DFT results

At the vdW-DF-cx level, Pb3CGe2 [Cm] shows a volume of 28.0 Å³ per atom.

At the CHGNet 0.3.0 (machine-learned potential) level, ordered Ge0.5Si0.5O2 [I4_1md] shows a volume of 8.9 Å³ per atom.

At the PBE level, ordered V3Ge0.5Si0.5 [Pm-3] (ε_[001] = +1%, uniaxial) shows a volume of 13.3 Å³ per atom.

According to PBE, TiFeCoPt [P4mm] has a volume of 13.6 Å³ per atom.

At the PET-OMAD-S (machine-learned potential) level, TaNb2N3 [C2/m] (at 5 GPa) shows a volume of 10.3 Å³ per atom.

According to PBE, SnGe2O6 [C222] has a volume of 18.8 Å³ per atom.

At the PBEsol level, Ti3Zn [Pmm2] shows a volume of 15.8 Å³ per atom.

According to LAK, tr6-CaSi2 has a volume of 22.0 Å³ per atom. In experiments on CaSi2 (P-3m1), the volume is 22.25 Å³/atom (diffraction).

According to PBE, wurtzite SnC [P6_3mc] (wurtzite-type initial configuration) has a volume of 16.4 Å³ per atom.

According to PBEsol, GeSi5C6 [P3m1] (+3% uniaxial strain along [11-20]) has a volume of 10.8 Å³ per atom.

According to PET-OMAD-S (machine-learned potential), ZrWO5 [I4mm] (P = 3 GPa) has a volume of 19.0 Å³ per atom.

At the PET-OMAD-S (machine-learned potential) level, HfTiGe2 [Amm2] shows a volume of 17.0 Å³ per atom.

According to PET-OMat-S (machine-learned potential), GeSi2N4 [Cc] (-1.5% equibiaxial strain in (001)) has a volume of 10.1 Å³ per atom.

At the SevenNet-0 (machine-learned potential) level, Ga2PSb [P4/mmm] shows a volume of 20.5 Å³ per atom.

At the r2SCAN level, LaSbSc2O6 [R32] (P = 8 GPa) shows a volume of 12.5 Å³ per atom.

According to PBEsol, hcp Pd [P6_3/mmc] has a volume of 14.7 Å³ per atom. Measurements on Pd (Fm-3m) find a volume of 14.71 Å³/atom (diffraction).

According to PBE, Cd4ZnSe4Te [R3m] (-1% uniaxial strain along [0001]) has a volume of 29.6 Å³ per atom.

At the LDA level, PbCdSSe [P-6m2] (P = 1.5 GPa) shows a volume of 29.4 Å³ per atom.

At the rigid-ion Morse (force field) level, ordered Mg0.25Zn0.75O [P3m1] (-1% equibiaxial strain in (10-10)) shows a volume of 11.6 Å³ per atom.

At the SevenNet-0 (machine-learned potential) level, ordered Si0.5Ge0.125Sn0.375 [Cm] (-3% equibiaxial strain in (001)) (remark: doubtful: it relaxed to a cell whose proportions differ from the given one's by over 8%) shows a volume of 25.0 Å³ per atom.

At the PET-OMat-S (machine-learned potential) level, MgAgB2 [P-6m2] (P = 6 GPa) shows a volume of 12.0 Å³ per atom.

According to PBEsol, ordered Hf0.25Zr0.5Ti0.25O2 [I-4] (ε_[001] = +2%, uniaxial) has a volume of 11.0 Å³ per atom.

At the revPBE level, BaSr2Ti3O9 [Cmmm] shows a volume of 12.7 Å³ per atom.

According to PBE, RuCo [C2/m] (ε_[010] = +0.75%, uniaxial) has a volume of 12.3 Å³ per atom.

At the PBE level, Co2Si [Fm-3m] shows a volume of 12.3 Å³ per atom. Measurements on Co2Si (Pnma) find a volume of 10.89 Å³/atom (diffraction).

At the LDA level, 1T-TiSe2 [P-3m1] (-0.75% equibiaxial strain in (0001)) shows a volume of 19.9 Å³ per atom. Experimentally, unstrained TiSe2 (P-3m1) has a volume of 21.60 Å³/atom (diffraction).

At the PBEsol level, MoCo3 [Pm-3m] shows a volume of 11.1 Å³ per atom. As measured, MoCo3 (P63/mmc) has a volume of 11.69 Å³/atom (diffraction).

According to SevenNet-0 (machine-learned potential), In2Au2O3S3 [C2] has a volume of 19.2 Å³ per atom.

At the PET-OMAD-S (machine-learned potential) level, IrPdGe2 [Pmc2_1] shows a volume of 15.6 Å³ per atom.

According to GFN1-xTB (tight binding), R8 Si [R-3] has a volume of 19.9 Å³ per atom. Measurements on Si (Fd-3m) find a volume of 20.02 Å³/atom (300 K, diffraction).

At the PBE+D3 level, InBNP [P3m1] (P = 4 GPa) shows a volume of 13.6 Å³ per atom.

At the LDA level, simple cubic Bi shows a volume of 32.8 Å³ per atom. In the lab, Bi (R-3m) shows a volume of 35.07 Å³/atom (78 K, diffraction).